We ran BLYP on the (110) facet of monoclinic CoGe (10.6 Å thick layer) and found that its work function φ is 4.4 eV.
We ran DFT (LDA) on the (10-11) facet of Sn4As3 [R-3m, No. 166] (7.2 Å thick layer) and found that its work function φ is 4.6 eV.
We ran DFT-PBEsol on the (110) facet of Zr2Cu [C2/m, No. 12] (9.0 Å thick layer) and found that its work function φ is 3.4 eV.
When the (010) facet of NiSb2 [Pnnm, No. 58] (9.4 Å thick layer) is calculated with DFT (LDA), the work function φ is 4.7 eV.
When the (100) facet of TiHfGeSi3 [C2, No. 5] (8.6 Å thick layer) is calculated with DFT-PBEsol, the work function φ is 4.1 eV.
We ran DFT-PBEsol on the (110) facet of NiCoB [Fmmm, No. 69] (7.1 Å thick layer) and found that its work function φ is 4.8 eV.
When the (110) facet of BiNa3 [Fm-3m, No. 225] (16.1 Å thick layer) is calculated with DFT-PBE, the work function φ is 3.3 eV.
We ran DFT (r2SCAN) on the (101) surface of AgAu [P4/mmm] (11.7 Å film) and found that its work function φ is 4.7 eV.
We ran DFT (r2SCAN) on the (100) facet of Nb2CN [Imm2, No. 44] (8.9 Å thick layer) and found that its work function φ is 4.0 eV.
When the (110) facet of CsCl-type AlNi (10.2 Å thick layer) is calculated with revPBE, the work function φ is 4.7 eV. When it is measured, the work function is 4.8 eV (single crystal, (110) face).
We ran DFT-PBE on the (110) facet of SrN2 [I4/mmm, No. 139] (13.6 Å thick layer) and found that its work function φ is 1.6 eV.
When the (010) surface of MgCd3S4 [P21/m] (5.7 Å film) is calculated with DFT-PBEsol, the work function φ is 4.8 eV.
We ran PBE+D3 on the (10-10) facet of hcp Cd (5.1 Å thick layer) and found that its work function φ is 3.9 eV. Experimentally, Cd (P63/mmc) has a work function of 4.04 eV (mean of literature values).
When the (010) facet of PtTiSi [Pnma, No. 62] (5.7 Å thick layer) is calculated with DFT (r2SCAN), the work function φ is 4.7 eV.
We ran DFT-PBE on the (11-20) facet of rhombohedral Bi (11.5 Å thick layer) and found that its work function φ is 4.2 eV. When Bi (R-3m) is measured, the work function is 4.22 eV (relatively uncertain value, photoemission).
When the (001) surface of wilkmanite (Ni3Se4) [C2/m] (15.8 Å film) is calculated with DFT-PBEsol, the work function φ is 5.2 eV.
When the (110) surface of InBi [F-43m] (11.8 Å film) is calculated with DFT-PBEsol, the work function φ is 4.1 eV.
We ran DFT (LDA) on a (001) film of Sn (about 9 Å thick, with Bi for the outermost Sn) (remark: doubtful) and found that its work function φ is 3.9 eV.
We ran WC on the neutral antimony vacancy (V_Sb) in a sheet of AlSb (calculated in a cell of 36 atoms) (remark: doubtful) and found that its work function φ is 4.0 eV.
When the (100) facet of NbAs [I41md, No. 109] (6.9 Å thick layer) is calculated with DFT-PBE, the work function φ is 4.6 eV.
When a neutral Hf vacancy in a sheet of HfO2 (36-atom cell) is calculated with DFT (LDA), the work function φ is 8.3 eV.
We ran DFT-PBE on the (100) facet of ordered NiGe0.5Si0.5 [Pmn21, No. 31] (8.5 Å thick layer) and found that its work function φ is 4.6 eV.
We ran optB88-vdW on a freestanding sheet of SnZrSe4 [P2/m, No. 10] (thickness 1 layer) and found that its work function φ is 6.1 eV.
When the (010) facet of Pt2Mo [Immm, No. 71] (9.8 Å thick layer) is calculated with DFT-PBE, the work function φ is 4.9 eV.